At the PBEsol level, wurtzite zinc monoxide shows a B$_{0}$ of 146 GPa. As measured, it has a bulk modulus of 139.4 GPa (zincite, polycrystal, 298 K, adiabatic, 99% dense, ultrasonic interferometry).
At the MACE-MPA-0 (machine-learned potential) level, tetragonal Au$_{2}$InSn$_{2}$Sb in P$\bar{4}$m2 shows a B$_{0}$ of 65 GPa.
At the PBEsol level, trigonal Ge$_{3}$Sn in P$\bar{3}$m1 shows a volumetric mass density of 5.437 g/cm3, a nearest-neighbor distance averaged over all atoms of 2.503 angstrom, a lattice constant a of 4.166 angstrom, a cell length c of 13.68 angstrom and a mean Sn-site bond distance (CN = 4) of 2.646 angstrom.
According to RPBE, tetragonal Ba$_{3}$ZrTi$_{2}$O$_{9}$ in P4mm (remark: doubtful: it includes the strain energy of another functional's geometry) has a formation energy per atom of -2.92 eV atom⁻¹.
According to PET-OMat-S (machine-learned potential), MoSiC2 in P63mc (+1% biaxial strain in the (10-10) plane) has a volume of 11.8 A^3/atom.
According to PET-MAD-S 1.6 (machine-learned potential), rhombohedral ZrTiGe$_{2}$ in R$\bar{3}$m has a volume of 18.8 A^3/atom.
At the LDA level, V2Ni in Fm-3m (at 6 GPa) shows an electronic density of states near the Fermi level (within about 0.2 eV) of 1.674 states/eV per atom and a Fermi velocity averaged over the Fermi surface of 2.656 10⁵ m/s.
According to mBJ, Zn3Se2Te in P63mc has an average electron effective mass of 0.19 mₑ.
At the r2SCAN level, hexagonal-diamond Ge in P63/mmc (remark: doubtful: so small a gap may close between the k-points) shows a computed band-gap energy of 0.08 eV.
At the HSE06@PBE level, tetragonal MgZnO$_{2}$ in P4/mmm shows a computed band-gap energy of 3.49 eV. Experiment gives MgZnO2 (alloy, P63mc) a band gap of 4.5 eV (film).
According to r2SCAN, trigonal elemental sulfur in P3$_{2}$21 (remark: doubtful: it relaxed to a cell whose proportions differ from the given one's by over 8%) has a hole effective mass (harmonic mean over directions) of 1.091 mₑ.
At the PBEsol level, a sheet of TaWTe4 shows an electronic density of states near the Fermi level (within about 0.2 eV) of 0.698 states/eV per atom.